{"compound": "Mg₃Cd₂ZnSe₆", "space_group": "P3m1, No. 156", "method": "PBEsol", "hole mass (harmonic mean over directions) [m_e]": 0.376, "shear modulus (Hill average) [GPa]": 15.86, "Young's modulus (Hill average) [GPa]": 43.11, "elastic constant C11 [GPa]": 72.72, "elastic constant C12 [GPa]": 42.15}
{"compound": "ZrNbRuN₃", "space_group": "P6₃22, No. 182", "method": "MACE-MPA-0 (machine-learned potential)", "volume [Å³/atom]": 11}
{"compound": "ordered IrAsTe₀.₅Se₀.₅", "space_group": "P2₁, No. 4", "method": "r2SCAN", "static dielectric constant": 20}
{"compound": "ScAsO₃", "space_group": "R3m, No. 160", "system": "lattice parameters set to YAsO₃ values", "method": "HLE16", "mean electronic relative permittivity": 3.667, "long-wavelength refractive index (mean over directions)": 1.915, "birefringence (extraordinary less ordinary index)": -0.260}
{"compound": "HfSnPtSe₆", "space_group": "R3, No. 146", "method": "r²SCAN+rVV10", "hole mass (harmonic mean over directions) [m_e]": 0.564}
{"compound": "Ga3AlSb4", "space_group": "P-43m", "method": "PET-OMAD-S (machine-learned potential)", "volume [Å³/atom]": 29}
{"compound": "Ta₂NbSiC₄", "space_group": "P3m1, No. 156", "method": "PBEsol", "elastic constant C33 [GPa]": 377.5, "elastic constant C44 [GPa]": 53.61, "Poisson's ratio (Hill average)": 0.340, "longitudinal speed of sound in a polycrystal [km/s]": 6.097, "transverse speed of sound in a polycrystal [km/s]": 3.002, "elastic Debye temperature [K]": 426.9}
{"compound": "gallium", "space_group": "Cmcm, No. 63", "method": "r2SCAN", "remark": "without LO-TO splitting", "highest zone-center phonon [cm-1]": 188, "experiment": "Ga (Cmce): highest zone-centre phonon = 246 cm⁻¹ (Raman scattering)"}
{"compound": "AgIn₃", "space_group": "P4/mmm, No. 123", "method": "HSEsol+SOC", "volume [Å³/atom]": 22}
{"compound": "In5P4Sb", "space_group": "Imm2", "system": "-2.4% biaxial strain in the (100) plane", "method": "MACE-MPA-0 (machine-learned potential)", "remark": "without LO-TO splitting", "highest zone-center phonon [cm-1]": 337}
{"compound": "Ag2ZnGeSeTe3", "space_group": "Cm", "method": "optB88-vdW", "formation energy [eV/atom]": -0.2}
{"compound": "ordered SrSe₀.₅S₂.₅", "space_group": "P1, No. 1", "method": "PBEsol", "remark": "doubtful", "static dielectric constant": 11}